First-principles data

plumbous iodide (#62) | r2SCAN+rVV10 | volume: 38.6 Å3/atom [experiment: PbI2 (R-3m): volume 41.84 Å³/atom (diffraction)]
Li4P (#187) | r2SCAN | volume: 16.6 Å3/atom
CsLiPb2Te3 (#160) | r2SCAN+rVV10 | volume: 35.5 Å3/atom
HgNbS2 (P-6m2) | r2SCAN+rVV10 | volume: 21.2 Å3/atom
BaF4Pb (#123) | HSE06 | volume: 18.7 Å3/atom
CsRbSc2O4 (Pm) | r2SCAN | volume: 15.5 Å3/atom
Ni2O6ScY (#146) | r2SCAN+U | volume: 10.5 Å3/atom
Co2KP2 (#139) | r2SCAN+rVV10 | volume: 17.2 Å3/atom
CsPS4 (#12) | r2SCAN+rVV10 | volume: 28.7 Å3/atom
As4Ge4Ir6S9 (#36) | r2SCAN | volume: 17.2 Å3/atom
Co2MnNiO6 (#146) | r2SCAN+U | volume: 9.0 Å3/atom
phosphoryl nitride (#62) | HSE06 | volume: 13.5 Å3/atom
NiSiTa4 (#97) | LDA | volume: 15.2 Å3/atom
Ge3IrLa (#107) | r2SCAN | volume: 20.0 Å3/atom
La5ScTl2 (P4/mmm) | r2SCAN | volume: 31.1 Å3/atom
Rh5Y2Zn2 (#166) | r2SCAN | volume: 16.9 Å3/atom
Zr5Sb4 (P63/mcm) | r2SCAN | volume: 22.2 Å3/atom
CsCl-type AgY | r2SCAN | volume: 23.8 Å3/atom [experiment: volume 23.52 Å³/atom (diffraction)]
tetragonal silver gallium disulfide | r2SCAN+rVV10 | volume: 21.2 Å3/atom [experiment: volume 21.15 Å³/atom (diffraction)]
AuBaBiTl2 (#107) | r2SCAN | volume: 31.8 Å3/atom
Hf2KN3 (#139) | HSE06 | volume: 15.3 Å3/atom
BaZn (Pm-3m) | r2SCAN+rVV10 | volume: 33.0 Å3/atom
palladium monohydride (#194) | r2SCAN | volume: 8.7 Å3/atom [experiment: PdH (Fm-3m): volume 8.52 Å³/atom (diffraction)]
Li3MnNiO5 (#5) | r2SCAN+U | volume: 8.3 Å3/atom
Cs2F4Pb (#41) | r2SCAN | volume: 24.7 Å3/atom
CsNb3S6 (#162) | r2SCAN | volume: 26.8 Å3/atom
HgI4Tl2 (#121) | r2SCAN | volume: 40.9 Å3/atom
LiAl(CN2)2 (Pnnm) | r2SCAN+D4 | volume: 9.7 Å3/atom
BaBr2Cl4 (P2/m) | r2SCAN | volume: 33.3 Å3/atom
BaMgO5Tb2 (#71) | r2SCAN | volume: 13.9 Å3/atom
KBa4Nb3S12 (P1) | r2SCAN+rVV10 | volume: 30.8 Å3/atom
Cs4MoO5 (I4) | r2SCAN | volume: 23.3 Å3/atom